Task: estimate the PBE+D3(BJ) result for Ca2As (No. 225).
Answer: computed electronic band gap 0.0 eV

Q: What does r²SCAN give for CuZr3 (No. 221) (-1.5% [111] uniaxial strain)?
A: The cell parameter a is 4.298 Å, the mass per unit volume is 7.054 g/cm^3, the mean NN distance is 3.018 Å, the shortest Cu–neighbor distance in the first coordination shell is 3.018 Å, the distance from copper to the furthest atom in its first coordination sphere is 3.061 Å and the strain averaged over the two transverse directions is 0.612 %.

Task: estimate the SevenNet-l3i5 (machine-learned potential) result for Al2Ga2Sr (No. 12).
Answer: formation energy per atom -0.3 eV per atom

Task: estimate the GGA-PBE result for Li2TaVO6 (R3) (+3% uniaxial strain along [0001], other dimensions held).
Answer: hole effective mass (harmonic mean over directions) 1.925 m_0, strain energy per atom 5.338 meV atom⁻¹ and axial stress under uniaxial loading (tensile positive) 5.755 GPa

Task: estimate the r²SCAN result for ScGaP2O8 (P-4) (-2% biaxial strain in the (001) plane).
Answer: strain energy per atom 1.013 meV atom⁻¹ and direction-averaged in-plane stress σip (positive for tension) -0.478 GPa

Q: What does SevenNet-0 (machine-learned potential) give for LiBPbO4 (No. 82) (remark: without LO-TO splitting)?
A: The highest optical phonon frequency at Γ is 758 cm-1.

Task: estimate the r²SCAN result for ferroelectric LiNbO3 (R3c) (-1.5% uniaxial strain along [11-20], other dimensions held).
Answer: strain energy per atom 1.584 meV atom⁻¹ and axial stress under uniaxial loading (tensile positive) -3.241 GPa

Task: estimate the PET-OMAD-S (machine-learned potential) result for WK2O4 (No. 12).
Answer: volume 18 Å^3/atom
Experimentally, WK2O4 (C2/m) has a volume of 18.36 Å³/atom (diffraction).